MACE-MPA-0 (machine-learned potential) run on SiSn (C222) finished: cell volume per atom = 22 Å^3/atom
SevenNet-l3i5 (machine-learned potential) run on ordered Ge0.25Si0.75 (#31), +3% biaxial strain parallel to (010) finished: cell volume per atom = 22 Å^3/atom
ADP (force field) run on copper (Cu) finished: cell volume per atom = 12 Å^3/atom [experiment: volume = 11.81 Å³/atom (diffraction)]
PET-OMAD-S (machine-learned potential) run on AgCu2Pt (#166), [0001] axis strained uniaxially by +0.8% finished: cell volume per atom = 14 Å^3/atom